Computed values

Al3PSb2 (I-4m2, #119), +1% (110) biaxial strain / vdW-DF-C09 / volume: 26.7 Å³ per atom
Ca2NiPd (Fm-3m, #225) / PET-OMat-S (machine-learned potential) / volume: 21.1 Å³ per atom
ZrCl3Br (Pmn21, #31) / rVV10 / volume: 31.8 Å³ per atom
LiBrF2 (R-3m, #166) / r2SCAN-L / volume: 15.0 Å³ per atom
CsCl-type iron monosilicide, +3% (001) biaxial strain / DFT-LDA / volume: 10.5 Å³ per atom
tetragonal lanthanum orthovanadate (I41/amd, #141), under 3 GPa pressure / HSE06 hybrid DFT / volume: 14.7 Å³ per atom; vs experiment: LaVO4 (P21/c) at ambient pressure: volume 13.90 Å³/atom (293 K, diffraction)
dicalcium stannate (Pnma, #62) / MACE-MPA-0+D3(BJ) (machine-learned potential) / volume: 15.6 Å³ per atom; vs experiment: Ca2SnO4 (Pbam): volume 13.02 Å³/atom (diffraction)
NaAgAl2S2Te2 (C2, #5) / r2SCAN meta-GGA / volume: 26.3 Å³ per atom
Nb3WC2N2 (Pmm2, #25) / DFT (PBEsol) / volume: 10.6 Å³ per atom
Rb2ZrBr5I (I4mm, #107) / r2SCAN meta-GGA / volume: 36.6 Å³ per atom
Cs2Rb2AuIBr2 (Cmmm, #65) / r2SCAN+D3(BJ) / volume: 46.5 Å³ per atom
cinnabar cadmium(II) telluride / DFT (PBEsol) / volume: 30.4 Å³ per atom; vs experiment: CdTe (F-43m): volume 34.01 Å³/atom (diffraction)
zirconium(IV) telluride (R-3m, #166) / r2SCAN+D3(BJ)-ATM+SOC / volume: 32.1 Å³ per atom
β-selenious anhydride (Pmc21, #26), -0.8% (001) biaxial strain / rVV10 / volume: 14.6 Å³ per atom; vs experiment: unstrained SeO2 (P42/mbc): volume 14.65 Å³/atom (173 K, diffraction)
ordered In0.4Al0.4Ga0.2P0.8As0.2 (Imm2, #44) / r2SCAN+D3(BJ)-ATM+SOC / volume: 22.6 Å³ per atom
Mo2WRu3Ni6 (C2/m, #12), -1.2% (001) biaxial strain / DFT (PBEsol) / volume: 12.1 Å³ per atom